Calculated properties

| formula | space group | case | method | remark | result | expt. |
|---|---|---|---|---|---|---|
| HfZr7C2N6 | Pm | - | r2SCAN meta-GGA | - | volume 12.3 Å³/atom | - |
| RhCo | - | (100)-oriented film, ~8 Å thick ({0001} of the parent hexagonal lattice), outermost Co replaced by Ni | DFT (PBEsol) | - | net magnetic moment μ 0.94 μB/atom | - |
| In2GaAs3 | Cm | - | r2SCAN meta-GGA | - | volume 26.5 Å³/atom | - |
| Ge7Si3 | Cm | Ga replacing Si (site 2 of 3), site fraction 1/9 | DFT-LDA | - | substitution energy 0.27 eV | - |
| Sn | - | (110)-oriented film, approximately 10 Å thick, with In on the outermost Sn sites | DFT (PBE) | doubtful | electronic density of states near the Fermi level (within about 0.2 eV) 0.433 states/eV per atom | - |
| RuNiAl4 | R-3m | - | AM05 | - | electronic density of states near the Fermi level (within about 0.4 eV) 0.492 states/eV per atom | - |
| In3Ga3PAs5 | Pmm2 | neutral As vacancy (site 2 of 3), 24-atom cell, from the pure elements | MACE-MPA-0 (machine-learned potential) | - | E_form 2.24 eV | - |
| NaLiTa2O6 | R3 | - | DFT (PBEsol) | - | direction-averaged optical dielectric constant 3.982; long-wavelength index of refraction (isotropic average) 1.996; birefringence (ne − no) -0.359 | - |
| MoSSe | P-3m1 | sheet, 1 layer | PBE+D3(BJ) | doubtful | valence band maximum below the vacuum level 5.97 eV | - |
| BaCdPF | P4/nmm | (100) slab, film 10.9 angstroms in thickness | r2SCAN+D3(BJ) | - | γ_surf 0.89 J/m^2 | - |
| YScTa2O8 | P2 | neutral antisite Sc on the Ta sublattice (site 2 of 2), supercell of 24 atoms | HSE06 hybrid DFT | - | computed largest eigenvalue gap in the neighborhood of the Fermi level 4.263 eV; computed energy of the lowest unoccupied state relative to the highest occupied state 1.007 eV; total magnetic moment per cell 2 μ_B; maximum site-projected spin moment 0.659 μ_B | - |
| PtNiGeSi | Pmn21 | - | DFT (PBEsol) | - | volume 14.1 Å³/atom | - |
| YSc2In2N5 | I4mm | - | DFT (PBE) | - | volume 12.8 Å³/atom | - |
| NiAs-type PtSb | P63/mmc | - | PET-OMAD-S (machine-learned potential) | - | volume 20.6 Å³/atom | volume = 20.20 Å³/atom (diffraction) |
| CuNi3Al4 | Im-3m | - | EAM (force field) | - | volume 13.4 Å³/atom | - |
| rock-salt MgSe | Fm-3m | (001) surface, 8.2 Å film | revPBE | - | EA 3.39 eV | - |